First-principles data

optB88-vdW gives GaAlPSb (I-4m2) (remark: doubtful: it includes the strain energy of another functional's geometry) a relative energy vs. Pmm2 ordering of -0.088 meV atom⁻¹.

LDA gives AgCu2AuSn2 (No. 107) a volume per atom of 17 Å^3/atom.

PET-OMat-S+D3(BJ) (machine-learned potential) gives In3Sb3SeTe8 (No. 8) (under biaxial strain of +1.6% in the (001) plane) a volume per atom of 30 Å^3/atom.

r²SCAN predicts that Pb2TiZrO6 (No. 225) has a volume per atom of 13 Å^3/atom.

GGA-PBE gives CoPdSi2 (P4/mmm) an electronic DOS in a window of about ±0.2 eV centered on the Fermi energy of 0.642 states/eV per atom and a Fermi velocity averaged over the Fermi surface of 4.339 10⁵ m/s.

r²SCAN gives sphalerite ZnSe (under biaxial strain of +3.6% in the (001) plane) an effective mass of electrons of 0.12 m_0. As measured, unstrained ZnSe (cubic, F-43m) has an electron mass of 0.17 m_e.

GGA-PBE gives YIn3N4 (Cmmm) (+0.75% biaxial strain in the (100) plane) a volume per atom of 14 Å^3/atom.

RPBE gives HfTi2N3 (No. 12) (Immm site ordering) an electronic DOS in a window of about ±0.4 eV centered on the Fermi energy of 0.429 states/eV per atom.

Stillinger-Weber (force field) gives ordered Cd0.375Zn0.625S (No. 156) (ε_[1-100] = +2%, uniaxial) a ΔE vs. the undeformed cell of 2.910 meV atom⁻¹ and an applied uniaxial stress (σ > 0 for tension) of 2.185 GPa.

PET-MAD-S 1.6+D3(BJ) (machine-learned potential) gives KNO3 (R3m) (remark: doubtful: it relaxed to a cell whose proportions differ from the given one's by over 8%) a volume per atom of 14 Å^3/atom. Experiment gives KNO3 (R3m) a volume of 15.04 Å³/atom (123 K, diffraction).

GGA-PBE predicts that Ca4PNbS8 (No. 12) has a heat of formation of -1.3 eV atom⁻¹.

GGA-PBE predicts that InBN2 (No. 115) (ε_[110] = +1.5%, uniaxial) (remark: without LO-TO splitting) has a highest-frequency Γ mode without LO–TO splitting of 859 cm^-1.

GGA-PBE predicts that ordered Ge1.5Si1.5N4 (No. 166) (under biaxial strain of +1.5% in the (0001) plane) has a length of lattice vector a of 5.790 angstrom, a c-axis length of 13.91 angstrom, a density ρ of 5.111 g/cm^3, a ⟨d_NN⟩ of 1.869 angstrom, a shortest bond length from N to its first coordination sphere of 1.791 angstrom and a longest center-to-vertex distance in the N coordination polyhedron of 2.016 angstrom.

GGA-PBEsol predicts that ordered ZrGa1.5Al1.5 (No. 119) (under biaxial strain of +1.6% in the (001) plane) has an electronic DOS in a window of about ±0.2 eV centered on the Fermi energy of 0.279 states/eV per atom, a ΔE vs. the undeformed cell of 6.235 meV atom⁻¹ and a ⟨σ_∥⟩ (tension positive) of 3.649 GPa.

GGA-PBE predicts that Zr3TiO6Te2 (No. 6) (under biaxial strain of +0.8% in the (010) plane) has an electronic DOS in a window of about ±0.4 eV centered on the Fermi energy of 0.144 states/eV per atom, a ΔE vs. the undeformed cell of 0.577 meV atom⁻¹ and a ⟨σ_∥⟩ (tension positive) of 0.870 GPa.

PBE0 gives Ba2ZrTiO6 (No. 123) (uniaxial strain ∥ [110]: +3%, transverse dimensions constant) a computed energy gap of 3.9 eV. When unstrained Ba2ZrTiO6 (alloy, Pm-3m) is measured, the band gap is 3.3 eV (diffuse reflectance).

GGA-PBEsol predicts that GaB12C2 (No. 166) (ε_[0001] = -2.4%, uniaxial) has a length of lattice vector a of 5.640 angstrom, a c-axis length of 12.47 angstrom, a density ρ of 3.240 g/cm^3, a ⟨d_NN⟩ of 1.673 angstrom, a shortest bond length from B to its first coordination sphere of 1.591 angstrom and a longest center-to-vertex distance in the B coordination polyhedron of 1.870 angstrom.

PET-OMat-S (machine-learned potential) gives Na4PtPd (No. 166) a lowest optical phonon frequency at Γ (imaginary shown as negative) of 35.94 cm^-1.

HSE06@PBE predicts that SrSb2O6 (P-31m) (on the lattice of SrBi2O6) has a computed energy gap of 3.6 eV. When unstrained SrSb2O6 (P-31m) is measured, the band gap is 5.0 eV (powder, optical).

GGA-PBEsol predicts that Li6AsO5Cl (No. 216) has a volume per atom of 11 Å^3/atom.

PET-MAD-S 1.6 (machine-learned potential) predicts that TeMoO6 (No. 123) (at a pressure of 5 GPa) has a volume per atom of 13 Å^3/atom.

GGA-PBE gives Zr3CN2 (No. 12) a shortest bond length from C to its first coordination sphere of 2.291 angstrom and a longest center-to-vertex distance in the C coordination polyhedron of 2.335 angstrom.

LDA predicts that ScTi3C4 (No. 65) has an electronic DOS in a window of about ±0.2 eV centered on the Fermi energy of 0.272 states/eV per atom.

rev-vdW-DF2 predicts that MnPTe3 (C2) has a density ρ of 5.945 g/cm^3, a ⟨d_NN⟩ of 2.492 angstrom, a length of lattice vector a of 7.336 angstrom, a cell length b of 11.15 angstrom, a c-axis length of 6.838 angstrom and a β angle of the conventional unit cell of 110.6 °.